Calculated properties

[PET-OMat-S (machine-learned potential)] ordered Ga0.4Al0.2In0.4Sb [#160]: lowest optical phonon at the zone centre (negative if imaginary) = 27.07 cm⁻¹
[r2SCAN] CsRbGeBr4 [#107], -1% biaxial strain in the (110) plane: lowest optical phonon at the zone centre (negative if imaginary) = -56.65 cm⁻¹, mean electronic relative permittivity = 4.642, long-wavelength refractive index (mean over directions) = 2.154
[PBEsol] YAlO3 [#62], -2.4% biaxial strain in the (001) plane: lowest optical phonon at the zone centre (negative if imaginary) = 130.4 cm⁻¹, mean electronic relative permittivity = 4.184, long-wavelength refractive index (mean over directions) = 2.046; vs observed: unstrained YAlO3 (Pnma): refractive index = 1.95 (single crystal, at 370 nm, Ce-activated); unstrained YAlO3 (orthorhombic distorted perovskite (Pbnm), Pnma): electronic permittivity = 3.677 (single crystal, along a, 300 K, spectroscopic ellipsometry)
[r2SCAN] Al2SiS [#122]: lowest optical phonon at the zone centre (negative if imaginary) = 128.6 cm⁻¹, mean lattice thermal conductivity at 300 K = 23.85 W/(m K), lattice thermal conductivity across the c axis at 300 K = 24.07 W/(m K), lattice thermal conductivity along the c axis at 300 K = 23.41 W/(m K), mean lattice thermal conductivity at 300 K with a single isotope of each element = 24.02 W/(m K)
[PBEsol] Ti3PtB4 [#47]: lowest optical phonon at the zone centre (negative if imaginary) = 141.1 cm⁻¹
[rVV10] Ge3Bi2S6 [#160]: lowest optical phonon at the zone centre (negative if imaginary) = 28.62 cm⁻¹
[LDA] BaAs2P [#12]: lowest optical phonon at the zone centre (negative if imaginary) = 54.90 cm⁻¹
[rVV10] Hf2SnPtSe8 [P3m1], on the lattice of Hf2SnPtS8: lowest optical phonon at the zone centre (negative if imaginary) = 24.19 cm⁻¹
[PET-MAD-S 1.6 (machine-learned potential)] AuCuGa2O4 [P-6m2]: lowest optical phonon at the zone centre (negative if imaginary) = 52.13 cm⁻¹, mean lattice thermal conductivity at 300 K = 16.90 W/(m K), lattice thermal conductivity across the c axis at 300 K = 18.33 W/(m K), lattice thermal conductivity along the c axis at 300 K = 14.05 W/(m K), mean lattice thermal conductivity at 300 K with a single isotope of each element = 17.09 W/(m K)
[PBEsol] ordered InP0.25As0.25Sb0.5 [#38]: lowest optical phonon at the zone centre (negative if imaginary) = 34.09 cm⁻¹
[r2SCAN] anti-CdI2-type Ta2C: lowest optical phonon at the zone centre (negative if imaginary) = 124.9 cm⁻¹
[PET-OMAD-S (machine-learned potential)] Ti3Mo5 [#115]: lowest optical phonon at the zone centre (negative if imaginary) = 148.9 cm⁻¹